tetragonal Ge$_{2}$NbTa$_{2}$ [P4/mbm, No. 127] was studied in PET-OMAD-S (machine-learned potential), where its enthalpy of formation equals -0.4 eV/atom. Within rev-vdW-DF2, rhombohedral Se$_{2}$Ta [R-3m, No. 166] is found to have an average DOS within approximately ±0.4 eV of the Fermi level of 0.493 states/eV per atom. Within HSE06, α-Ti [P6$_{3}$/mmc, No. 194] (+1.8% shear strain between [0001] and [11-20]) is found to have a calculated bandgap energy of 0.0 eV. Experiment gives unstrained Ti (P63/mmc) a band gap of 0 eV (a metal, no gap). Within PBEsol, cubic HgK$_{2}$Te [Fm-3m, No. 225] is found to have an electron effective mass of 0.32 m_e. rhombohedral GeHgSe$_{2}$ [R3m, No. 160] (on the lattice of SnHgSe2) was studied in rVV10 (remark: without LO-TO splitting), where its highest Γ-point phonon frequency equals 183 cm^-1. Within PET-MAD-S 1.6 (machine-learned potential), orthorhombic Ni$_{2}$PdS$_{4}$ [Cmmm, No. 65] (at 3 GPa) is found to have a cell volume per atom of 15 Å^3/atom. cubic AlHfLiPt [F-43m, No. 216] was studied in PBEsol, where its cell volume per atom equals 15 Å^3/atom. rhombohedral Al$_{2}$As$_{3}$In$_{5}$P$_{4}$ [R3m, No. 160] (+1.6% biaxial strain in the (0001) plane) was studied in PET-OMAD-S+D3(BJ) (machine-learned potential) (remark: without LO-TO splitting), where its highest Γ-point phonon frequency equals 437 cm^-1. Within r2SCAN+SOC, Cs2HgGeSe4 [I-42m] is found to have an enthalpy of formation of -0.8 eV/atom. SrCaMn4Ge4 [Cmmm] was studied in r2SCAN+rVV10, where its total magnetic moment per atom equals 1.6 μB/atom. Within r2SCAN, 10H-CSi [P3m1, No. 156] (at 16 GPa) (remark: without LO-TO splitting) is found to have a highest Γ-point phonon frequency of 1031 cm^-1. Measurements on CSi (3C (zinc blende), F-43m) at ambient pressure find a highest zone-centre phonon of 797.5 cm⁻¹ (292 K, FTIR reflectance). Within r2SCAN, Sc3InGaN5 [Imm2] is found to have a cell volume per atom of 11 Å^3/atom. Within LDA, Ta4Pt [Fmmm] is found to have an average DOS within approximately ±0.2 eV of the Fermi level of 1.067 states/eV per atom. Within r2SCAN, β-BMo (+1.2% biaxial strain in the (100) plane) is found to have a lattice parameter a of 3.121 Å, a lattice constant b of 8.598 Å, a c of 3.120 Å, a D$_{calc}$ of 8.471 g/cc, an average nearest-neighbour interatomic distance of 2.094 Å and a shortest center-to-vertex distance in the Mo coordination polyhedron of 2.324 Å. Experiment gives BMo (Cmcm) a = 3.142, b = 8.496, c = 3.072 Å (on the paper's own axes). Experiment gives unstrained BMo (β, Cmcm) a density of 8.4 g/cm³. orthorhombic In$_{4}$S$_{4}$SeTe [Imm2, No. 44] (+1.5% shear strain between [010] and [001]) was studied in HSE06, where its calculated smallest valence-to-conduction band gap at the same k-point equals 2.471 eV. tetragonal Cu$_{2}$Si$_{4}$TiZr [P4mm, No. 99] was studied in vdW-DF3-opt2, where its average DOS within approximately ±0.2 eV of the Fermi level equals 0.462 states/eV per atom. tetragonal BaRu$_{2}$Sn$_{2}$ [I4/mmm, No. 139] was studied in SevenNet-l3i5 (machine-learned potential), where its lowest q = 0 optical phonon frequency ν$_{opt}$ (minus sign if imaginary) equals 68.82 cm^-1. PbO2 [Fm-3m] was studied in HSE06, where its calculated bandgap energy equals 0.0 eV. When PbO2 (β, P42/mnm) is measured, the optical gap is 1.7 eV. SrAuP [P-6m2] was studied in r2SCAN, where its lowest q = 0 optical phonon frequency ν$_{opt}$ (minus sign if imaginary) equals 96.92 cm^-1. rhombohedral Cl$_{6}$GeNa$_{2}$Sn [R3, No. 146] (-1.5% uniaxial strain along [1-100], other dimensions held) was studied in HSE06, where its calculated bandgap energy equals 4.6 eV. triclinic BrCl$_{2}$Sb [P1, No. 1] was studied in GW (G₀W₀@r2SCAN), where its calculated smallest valence-to-conduction band gap at the same k-point equals 3.735 eV. Within HSE06, HfTiCN [I41md] is found to have a cell volume per atom of 11 Å^3/atom. Within PBEsol, monoclinic Mn$_{2}$Se$_{4}$Sn [P2/m, No. 10] (remark: doubtful: it relaxed to a cell whose proportions differ from the given one's by over 8%) is found to have an enthalpy of formation of -0.3 eV/atom. tetragonal AlLaZn$_{3}$ [I4mm, No. 107] was studied in HISS+SOC, where its calculated bandgap energy equals 0.0 eV.